First-principles data

(0001) Fe2Co2Ge surface [R-3m], 8.2 Å thick layer
functional: DFT-HSE06
density of states within about 0.2 eV of the Fermi energy: 0.365 states/eV per atom
spin polarization near EF: -44.14 %
maximum local spin moment: 3.321 μ_B

Cr2Fe5 [I4/mmm], (101) surface, 8.4 Å film
functional: v2-sregTM
remark: doubtful
density of states within about 0.2 eV of the Fermi energy: 0.929 states/eV per atom
spin polarization near EF: -12.47 %
maximum local spin moment: 3.224 μ_B

TiPd7 [I4/mmm]
functional: DFT-HSE06
density of states within about 0.2 eV of the Fermi energy: 0.494 states/eV per atom

(110) SnCoGe surface [F-43m], 10.4 Å thick layer
functional: HSEsol
remark: doubtful
density of states within about 0.2 eV of the Fermi energy: 0.412 states/eV per atom

(10-10) LuIrAl surface [P-62m], 17.9 Å thick layer
functional: DFT-r2SCAN
density of states within about 0.2 eV of the Fermi energy: 0.612 states/eV per atom

(100) VCoGe surface [Pnma], 6.0 Å thick layer
functional: DFT-PBEsol
density of states within about 0.2 eV of the Fermi energy: 0.848 states/eV per atom

Mg4AgIn5, thin (110)-oriented layer, about 9 Å thick, with cadmium in place of the outermost indium
functional: DFT-HSE06
remark: doubtful
density of states within about 0.2 eV of the Fermi energy: 0.368 states/eV per atom

hcp Ni [P63/mmc]
functional: DFT-PBEsol
density of states within about 0.2 eV of the Fermi energy: 1.998 states/eV per atom
average band velocity magnitude at EF: 1.970 10⁵ m/s
spin polarization near EF: -83.21 %
maximum local spin moment: 0.643 μ_B
observed: Ni (Fm-3m): ordered moment 0.6 μB (for Ni, reduced to saturation at 0 K)

(100) PtAu surface [Cmmm], 9.7 Å thick layer
functional: DFT (LDA)
remark: doubtful
density of states within about 0.2 eV of the Fermi energy: 0.742 states/eV per atom

LaIrAl3, (100) film, about 9 Å thick
functional: rev-vdW-DF2
remark: doubtful
density of states within about 0.2 eV of the Fermi energy: 0.622 states/eV per atom

Mg4Au2In [R-3m]
functional: DFT-PBEsol
density of states within about 0.2 eV of the Fermi energy: 0.356 states/eV per atom

(11-20) BaMg2Au surface [R3m], 7.2 Å thick layer
functional: DFT-r2SCAN
density of states within about 0.2 eV of the Fermi energy: 0.594 states/eV per atom

(11-20) Sr2MgZn surface [R3m], 4.7 Å thick layer
functional: DFT-HSE06
density of states within about 0.2 eV of the Fermi energy: 0.873 states/eV per atom

Sc3PtZn3Si2 [P-62m]
functional: HSE12s
density of states within about 0.2 eV of the Fermi energy: 0.288 states/eV per atom

(10-11) Ni6Ga8Al surface [R-3], 11.1 Å thick layer
functional: DFT-PBEsol
density of states within about 0.2 eV of the Fermi energy: 0.432 states/eV per atom

PdNiSn2 [P-3m1], (10-10) surface, 3.5 Å film
functional: DFT-PBEsol
density of states within about 0.2 eV of the Fermi energy: 0.676 states/eV per atom

SrInSn4 [Immm]
functional: DFT-HSE06
density of states within about 0.2 eV of the Fermi energy: 0.347 states/eV per atom

(11-20) La3Te2S surface [P-3m1], 8.6 Å thick layer
functional: HSE12s
density of states within about 0.2 eV of the Fermi energy: 0.524 states/eV per atom

MgRuGa, thin (100)-oriented layer, thickness ≈ 10 Å, indices referred to the ordered cell, Al substituted for the outermost Ga
functional: HISS
density of states within about 0.2 eV of the Fermi energy: 0.288 states/eV per atom

(110) MgZrZn2 surface [P4/mmm], 10.9 Å thick layer
functional: OFR2
density of states within about 0.2 eV of the Fermi energy: 0.701 states/eV per atom

(001) Zr2Zn3 surface [Cmcm], 8.4 Å thick layer
functional: DFT (LDA)
density of states within about 0.2 eV of the Fermi energy: 1.172 states/eV per atom

Ba2Au [I4/mcm]
functional: HSEsol
density of states within about 0.2 eV of the Fermi energy: 0.865 states/eV per atom

Mo2Ni [I4/mcm]
functional: DFT-PBEsol
density of states within about 0.2 eV of the Fermi energy: 1.020 states/eV per atom

(010) Pt3Si surface [C2/m], 7.8 Å thick layer
functional: DFT-r2SCAN
density of states within about 0.2 eV of the Fermi energy: 0.527 states/eV per atom

(11-20) AuInBi surface [P6_3mc], 9.0 Å thick layer
functional: DFT-PBEsol
density of states within about 0.2 eV of the Fermi energy: 0.364 states/eV per atom

ZrRhCuIn [F-43m]
functional: MS-PBEl
density of states within about 0.2 eV of the Fermi energy: 0.678 states/eV per atom
average band velocity magnitude at EF: 3.747 10⁵ m/s

Ta2W4Mo [Cm], (010) surface, 11.2 Å film
functional: vdW-DF-C09
density of states within about 0.2 eV of the Fermi energy: 0.674 states/eV per atom

Hf2GaN [R-3m]
functional: DFT-HSE06
density of states within about 0.2 eV of the Fermi energy: 0.291 states/eV per atom
average band velocity magnitude at EF: 6.297 10⁵ m/s

SmCuSb2 [P4/nmm]
functional: PBEsol+SOC
density of states within about 0.2 eV of the Fermi energy: 2.402 states/eV per atom
maximum local spin moment: 5.319 μ_B
max. abs. orbital moment on a single atom: 1.905 μ_B

(010) Mn3Ru2CoAs3 surface [Amm2], 16.5 Å thick layer
functional: DFT-r2SCAN
density of states within about 0.2 eV of the Fermi energy: 0.408 states/eV per atom
spin polarization near EF: -1.15 %
maximum local spin moment: 4.097 μ_B

Au2In2Bi [Cmc2_1]
functional: r2SCAN+SOC
density of states within about 0.2 eV of the Fermi energy: 0.347 states/eV per atom

Au4Ag3Al [P4/mmm], (110) surface, 10.5 Å film
functional: rMS-RPBEl
remark: doubtful
density of states within about 0.2 eV of the Fermi energy: 0.308 states/eV per atom